Q: What does DFT (r2SCAN) give for ordered MgSnSe1.5Te0.5 (Cm, no. 8) (ε_biax = -3% in the (100) plane)?
A: The frequency of the lowest Γ-point optical mode (negative values denote imaginary frequencies) is 12.71 cm-1.

Q: What does PET-MAD-S 1.6 (machine-learned potential) give for RbIn4 (I4/mmm) (remark: without LO-TO splitting)?
A: The highest phonon wavenumber at q = 0 (without LO–TO splitting) is 148 cm-1.

Q: What does hybrid DFT (HSE06) give for TlCu2Bi (Pmmn, no. 59)?
A: The enthalpy of formation is 0.12 eV per atom.

Task: estimate the DFT (r2SCAN) result for B3P2Sb (Imm2, no. 44) (+3.6% axial strain in the [100] direction).
Answer: strain energy 16.10 meV per atom and uniaxial stress σ (positive in tension) 10.33 GPa

Task: estimate the GW (G0W0 from HSE06) result for GaS (R-3m, no. 166) (-1% axial strain in the [0001] direction).
Answer: calculated energy gap 2.68 eV
Measurements on GaS (3-layer polytype, R-3m) find a band gap of 2.55 eV (film, room-temperature photoluminescence).

Q: What does DFT (PBEsol) give for RbCa2Cl5 (Immm, no. 71)?
A: The me* is 0.90 m_e.

Q: What does PET-OMAD-S (machine-learned potential) give for PdCuAl2 (Fm-3m, no. 225) (remark: without LO-TO splitting)?
A: The highest phonon wavenumber at q = 0 (without LO–TO splitting) is 277 cm-1.

Q: What does DD-r2SCANH give for Al3PSb2 (Imm2, no. 44)?
A: The calculated lowest direct band-gap energy E_dir is 1.563 eV.

Q: What does MEAM (force field) give for B19 TiPt ([100], [010] shear strain component = +2.25%) (remark: without LO-TO splitting)?
A: The highest phonon wavenumber at q = 0 (without LO–TO splitting) is 303 cm-1.

Task: estimate the WC result for SrAg2Y (Fm-3m, no. 225).
Answer: atomic volume 25.0 Å³ per atom

Q: What does optB88-vdW give for Ag2Al3 (I4/mmm)?
A: The electronic DOS in a window of about ±0.2 eV centered on the Fermi energy is 0.261 states/eV per atom.

Q: What does DFT (PBEsol) give for CoPdNi4 (Cmmm) (+1.5% biaxial strain in the (001) plane)?
A: The atomic volume is 11.3 Å³ per atom.

Task: estimate the DFT (r2SCAN) result for Ag2Pt5Cu (I4/mmm, no. 139) (remark: doubtful: the k-mesh, or the interpolation on it, may be too coarse).
Answer: electronic DOS in a window of about ±0.2 eV centered on the Fermi energy 0.633 states/eV per atom

Q: What does DFT (PBEsol) give for CuPt-type In0.5Ga0.5P (ε_biax = +1% in the (10-10) plane)?
A: The atomic volume is 23.0 Å³ per atom.

Task: estimate the DFT (PBEsol) result for SnGeSi4 (P3m1) (remark: without LO-TO splitting).
Answer: highest phonon wavenumber at q = 0 (without LO–TO splitting) 479 cm-1

Q: What does r2SCAN+SOC give for Cd2ZnSSe2 (Imm2, no. 44)?
A: The enthalpy of formation is -0.80 eV per atom.

Q: What does hybrid DFT (HSE06) give for Ga2Al2P3Sb (C2) (at 6 GPa)?
A: The calculated lowest direct band-gap energy E_dir is 1.688 eV.

Task: estimate the DFT (r2SCAN) result for InGa3AsSb3 (Cm).
Answer: shortest bond length from Ga to its first coordination sphere 2.672 Å and longest Ga bond length in the first coordination shell 2.965 Å

Task: estimate the PET-OMat-S (machine-learned potential) result for LaAlGe (I41md, no. 109).
Answer: atomic volume 23.7 Å³ per atom
Experimentally, it has a volume of 23.23 Å³/atom (diffraction).

Task: estimate the MACE-MPA-0 (machine-learned potential) result for Mn3ZnC (Pm-3m).
Answer: atomic volume 11.6 Å³ per atom

Task: estimate the BEEF-vdW result for BaMg3Te4 (P63/mmc).
Answer: calculated lowest direct band-gap energy E_dir 1.395 eV

Q: What does DFT (PBEsol) give for RuPt3Ni2 (P3m1, no. 156)?
A: The elastic stiffness coefficient c13 is 195.1 GPa, the elastic stiffness coefficient c33 is 379.0 GPa, the elastic stiffness coefficient c44 is 49.16 GPa, the highest spin moment of any atom is 0.787 μ_B, the νH is 0.366 and the polycrystalline longitudinal sound velocity is 4.745 km s⁻¹.

Q: What does hybrid DFT (HSE06) give for HfTi2SiO8 (Cmm2, no. 35) (under 1.5 GPa pressure)?
A: The a is 6.377 Å, the lattice constant b is 6.442 Å, the unit-cell parameter c is 5.916 Å, the calculated density is 5.880 g/cm3, the average nearest-neighbour interatomic distance is 1.863 Å and the shortest bond length from Ti to its first coordination sphere is 1.917 Å.

Q: What does PET-OMAD-S (machine-learned potential) give for ScInN2 (Pmmn)?
A: The frequency of the lowest Γ-point optical mode (negative values denote imaginary frequencies) is 115.1 cm-1, the direction-averaged lattice contribution to the thermal conductivity at 300 K is 10.16 W/m·K and the mean κ_lat of the monoisotopic crystal at T = 300 K is 10.16 W/m·K.

Q: What does GW (G0W0 from r2SCAN) give for BeAg2SnSe4 (I-4, no. 82)?
A: The calculated lowest direct band-gap energy E_dir is 1.409 eV.

Q: What does PET-OMAD-S (machine-learned potential) give for SnSb2O6 (C2/c, no. 15)?
A: The GH is 56.54 GPa, the isotropic Young's modulus in the Voigt–Reuss–Hill (VRH) scheme is 141.7 GPa, the νH is 0.253, the polycrystalline longitudinal sound velocity is 5.096 km s⁻¹, the speed of sound (shear waves, polycrystal) is 2.931 km s⁻¹ and the Debye temperature from elastic constants is 413.8 K.

Task: estimate the LAK result for ordered YAs0.25Sb0.75 (Cmmm, no. 65).
Answer: electronic DOS in a window of about ±0.4 eV centered on the Fermi energy 0.121 states/eV per atom

Task: estimate the DFT (PBEsol) result for KHg2AlS4 (I222, no. 23) (under 0.5 GPa pressure).
Answer: ε(0) 10.7

Task: estimate the DFT (r2SCAN) result for Hg3Ga3SbAs2Te3 (Cm, no. 8).
Answer: atomic volume 29.6 Å³ per atom

Task: estimate the MACE-MPA-0 (machine-learned potential) result for ordered Sn0.4Si0.1Ge0.5 (Imm2, no. 44) (ε_biax = -1% in the (010) plane).
Answer: strain energy 1.448 meV per atom and average in-plane normal stress (+ tensile, − compressive) -0.852 GPa

Q: What does DFT (PBEsol) give for TiVCo2P2 (P-4m2, no. 115)?
A: The frequency of the lowest Γ-point optical mode (negative values denote imaginary frequencies) is 193.1 cm-1.

Q: What does MACE-MPA-0 (machine-learned potential) give for Sr2AlNbO6 (Fm-3m, no. 225) (ε_biax = +0.5% in the (110) plane)?
A: The atomic volume is 12.3 Å³ per atom.